When Cu2SnS2Se (Cmc21) is calculated with GGA-PBEsol, the G_Hill is 25.45 GPa, the Hill Young's modulus E_H is 68.42 GPa, the polycrystalline Poisson's ratio ν (Hill average) is 0.344, the isotropic aggregate V_P is 4.533 km s⁻¹, the S-wave velocity of the polycrystalline material is 2.210 km s⁻¹ and the Θ_D (elastic) is 269.4 K.
We ran GGA-PBEsol on MnCoPd₂Ni₂ (P2/m) (-0.75% uniaxial strain parallel to [010]) and found that its magnetic moment per atom is 1.16 Bohr magnetons per atom.
We ran LDA on Zr₃PtPdNiAl₃ (P-6) and found that its near-Fermi-level density of states (DOS, window half-width ≈ 0.4 eV) is 0.512 states/eV per atom.
We ran PBEsol+DMFT on Co₂NiCu (P2₁/m) (-1.5% uniaxial strain parallel to [100]) and found that its maximum long-time d-shell magnetic moment in the paramagnetic phase is 0.953 Bohr magnetons, its largest unscreened (instantaneous) d-shell local moment is 1.624 Bohr magnetons and its effective mass enhancement is 2.365.
When Ba₂CaNbO₆ (C2/m) is calculated with vdW-DF (remark: doubtful: it includes the strain energy of another functional's geometry), the formation enthalpy is -3.14 eV per atom.
We ran HSE06 on ordered Cu₂CdSn₀.₅Si₀.₅SSe₃ (Cm) (+3% uniaxial strain parallel to [001]) and found that its longest Sn–neighbour distance in the first coordination sphere is 2.541 Å and its average lateral strain is -1.092 %.
We ran r²SCAN on HgPbSe (P4/nmm) and found that its cell volume per atom is 29.1 Å^3/atom.
When Cs3FeS4 (I4/mmm) is calculated with HSE06 (remark: not the ground state; doubtful: two programs disagree under PBEsol), the maximum local spin moment is 3.353 Bohr magnetons.
We ran GGA-PBEsol on ordered In₀.₆₂₅Ga₀.₃₇₅Te (Pm) and found that its cell volume per atom is 27.7 Å^3/atom.
When 2H delafossite AgAlO₂ (-1.2% equibiaxial strain in (11-20)) is calculated with HSE06, the absorption edge at α = 10 μm⁻¹ is 4.135 eV, the reflectance at 589 nm is 13.25 %, the index of refraction n for 589 nm light is 2.145, the optical constant k at λ = 589 nm is 0.000, the index of refraction n for 193 nm light is 1.755 and the optical constant k at λ = 193 nm is 1.383.
When Zr₃Ta₃Si₄ (Amm2) is calculated with r²SCAN, the formation enthalpy is -0.82 eV per atom.
When orthorhombic MoB (-1.6% uniaxial strain parallel to [010]) is calculated with GGA-PBEsol, the strain energy per atom is 3.732 meV/atom and the stress along the uniaxial loading direction (positive for tension) is -7.146 GPa.
When ScInTe₂ (R-3m) is calculated with HSE06, the minimum optical phonon frequency ω_min at the Γ point (imaginary modes negative) is 48.71 1/cm.
We ran rev-vdW-DF2 on ZnAs₂Te (R3m) (+0.5% equibiaxial strain in (0001)) and found that its cell volume per atom is 25.6 Å^3/atom.
When rutile-type RuO₂ (-2% equibiaxial strain in (001)) is calculated with GFN1-xTB (tight binding), the strain energy per atom is 7.131 meV/atom and the average in-plane normal stress (+ tensile, − compressive) is -6.437 GPa.
We ran GW (G₀W₀@r2SCAN) on Ga₂O₃ (Cmcm) (same cell size and shape as Al₂O₃) and found that its calculated direct band gap is 5.208 eV. In experiments on unstrained Ga2O3 (β, C2/m), the smallest direct gap is 4.9 eV (ARPES).
When SbInPAs (R3m) is calculated with rev-vdW-DF2, the near-Fermi-level density of states (DOS, window half-width ≈ 0.2 eV) is 0.189 states/eV per atom and the Fermi velocity averaged over the Fermi surface is 4.416 10⁵ m/s.
When C₆H₁₆ClIN₂Zn (C2/c) (pressure: 3 GPa) is calculated with r2SCAN+D4, the cell volume per atom is 9.0 Å^3/atom. When C6H16ClIN2Zn (C2/c) at ambient pressure is measured, the volume is 10.90 Å³/atom (100 K, diffraction).
When Ir₃Pd₂Cu (P-3m1) (pressure: 3 GPa) is calculated with WC, the calculated VBM–CBM gap is 0.00 eV.
We ran HSE06+D3(BJ) on C3Br6 (P-1) and found that its average electron effective mass is 1.55 mₑ.
We ran SevenNet-0 (machine-learned potential) on SrCu₂O₄ (I4₁/a) and found that its cell volume per atom is 12.4 Å^3/atom.
We ran r2SCAN+rVV10 on ScB2N3 (P-6m2) and found that its cell volume per atom is 9.9 Å^3/atom.
We ran GGA-PBEsol on NiGe2 (Fm-3m) (remark: without LO-TO splitting) and found that its ω_max(Γ) is 210 1/cm.
When CrPt2In (P4/mmm) (+1.2% biaxial strain in the (001) plane) is calculated with MN15-L, the magnetic moment per atom is 0.00 Bohr magnetons per atom.